formula  space group  functional  result  experimental value
BaEu2ZnO5  Pnma  r2SCAN  volume 14.5 Å³/atom  volume 14.48 Å³/atom (diffraction)
CuAlTe2  I-42d  r2SCAN+D4  computed band gap 1.73 eV  band gap 2.06 eV
spinel zinc gallate  -  PBE  static dielectric constant 12.0  static permittivity 9.8 (spinel, at 9 GHz, depends on ceramic density)
zero-dimensional perovskite tetracesium lead hexabromide  R3̄c  LAK  lattice constant a 13.787 Å; lattice constant c 17.448 Å  a = 13.719, c = 17.308 Å (trigonal zero-dimensional halide, powder, 298 K, hexagonal setting, synchrotron XRD)